Computed values

[optPBE-vdW] Cu2ZnTiS2Se2 (Aem2): D(E) averaged from about 0.4 eV below to about 0.4 eV above EF = 0.470 states/eV per atom
[r²SCAN+SOC] Mo13 Nb3 (Amm2): D(E) averaged from about 0.4 eV below to about 0.4 eV above EF = 0.524 states/eV per atom
[PBEsol] TaNiPt (C2/m), at 3 GPa: D(E) averaged from about 0.4 eV below to about 0.4 eV above EF = 0.508 states/eV per atom
[rev-vdW-DF2] Sr2VNbO6 (C2/m), no spin: D(E) averaged from about 0.4 eV below to about 0.4 eV above EF = 0.368 states/eV per atom
[optB86b-vdW] In2 Ni1 Pd1 (Pmmm), P4/mmm configuration: D(E) averaged from about 0.4 eV below to about 0.4 eV above EF = 0.441 states/eV per atom
[PBEsol] Ga4 Sb2 Sn1 Te1 (Cm): D(E) averaged from about 0.4 eV below to about 0.4 eV above EF = 0.111 states/eV per atom, total energy with respect to the I-42m-ordered phase = 24.89 meV per atom
[PBEsol] Co1 F3 K1 (P4/mmm), under uniaxial strain of -0.75% in the [001] direction: D(E) averaged from about 0.4 eV below to about 0.4 eV above EF = 0.696 states/eV per atom, max. atomic spin moment ms = 2.630 Bohr magnetons, elastic strain energy = 0.391 meV per atom, uniaxial stress σ (positive in tension) = -0.898 GPa [observed: unstrained Co1 F3 K1 (P4/mmm): ordered moment = 3.33 μB (powder, for Co, neutron diffraction)]
[HSE03] Lu1 Nb2 Sc1 Si2 (Pmma): D(E) averaged from about 0.4 eV below to about 0.4 eV above EF = 0.665 states/eV per atom
[optB88-vdW] Ga2 N1 P1 (Cm): D(E) averaged from about 0.4 eV below to about 0.4 eV above EF = 0.030 states/eV per atom
[HISS] Cu4 Ni1 Pd1 Zn6 (I4/mmm): D(E) averaged from about 0.4 eV below to about 0.4 eV above EF = 0.247 states/eV per atom
[LDA] ZnWSe4 (C2/c): D(E) averaged from about 0.4 eV below to about 0.4 eV above EF = 0.268 states/eV per atom
[PBEsol] C3 Ge1 Si3 (R3m), at 2.5 gigapascals: D(E) averaged from about 0.4 eV below to about 0.4 eV above EF = 0.197 states/eV per atom
[r2SCAN] Cr1 Cu1 Pd2 (Fmmm): D(E) averaged from about 0.4 eV below to about 0.4 eV above EF = 0.658 states/eV per atom, max. atomic spin moment ms = 3.505 Bohr magnetons
[PBEsol] As2 Mg6 Mn1 (P3): D(E) averaged from about 0.4 eV below to about 0.4 eV above EF = 0.551 states/eV per atom, electron spin polarization in an energy window around EF = -32.40 %, max. atomic spin moment ms = 3.471 Bohr magnetons, energy relative to the P-62m ordering with 50% unlike pairs = 29.40 meV per atom
[r2SCAN] O8 Ru3 Ta1 (R-3): D(E) averaged from about 0.4 eV below to about 0.4 eV above EF = 0.668 states/eV per atom
[r2SCAN] Al2 Ba2 S9 Sn1 Sr1 (P-3m1): D(E) averaged from about 0.4 eV below to about 0.4 eV above EF = 0.507 states/eV per atom
[AM05] Ge4 Sc8 Se3 Te1 (R-3m), cell parameters taken from Sc₈Si₄TeSe₃: D(E) averaged from about 0.4 eV below to about 0.4 eV above EF = 0.271 states/eV per atom
[WC] In4Ga2N3As3 (P-4m2): D(E) averaged from about 0.4 eV below to about 0.4 eV above EF = 0.176 states/eV per atom
[HSE12s] Au2 P4 Pb3 Zn2 (P-3m1): D(E) averaged from about 0.4 eV below to about 0.4 eV above EF = 0.155 states/eV per atom
[PBEsol] Ag1 Sb1 Sn2 (Imma) (remark: doubtful): D(E) averaged from about 0.4 eV below to about 0.4 eV above EF = 0.472 states/eV per atom, total energy with respect to the R-3m-ordered phase = 31.92 meV per atom
[rev-vdW-DF2] S1 Sn2 Te7 V2 (P3m1): D(E) averaged from about 0.4 eV below to about 0.4 eV above EF = 0.681 states/eV per atom, electron spin polarization in an energy window around EF = -5.88 %, max. atomic spin moment ms = 0.850 Bohr magnetons
[r2SCAN] Bi2 La4 Sb2 Ti1 Zr3 (C2): D(E) averaged from about 0.4 eV below to about 0.4 eV above EF = 0.854 states/eV per atom
[HSE06] Fe3Ir2PdNi6 (Pmm2), on the lattice of Fe3Co2PdNi6: D(E) averaged from about 0.4 eV below to about 0.4 eV above EF = 0.262 states/eV per atom, electron spin polarization in an energy window around EF = 10.56 %, max. atomic spin moment ms = 3.558 Bohr magnetons
[rev-vdW-DF2] Zr3PtS4Te4 (P2/m): D(E) averaged from about 0.4 eV below to about 0.4 eV above EF = 0.369 states/eV per atom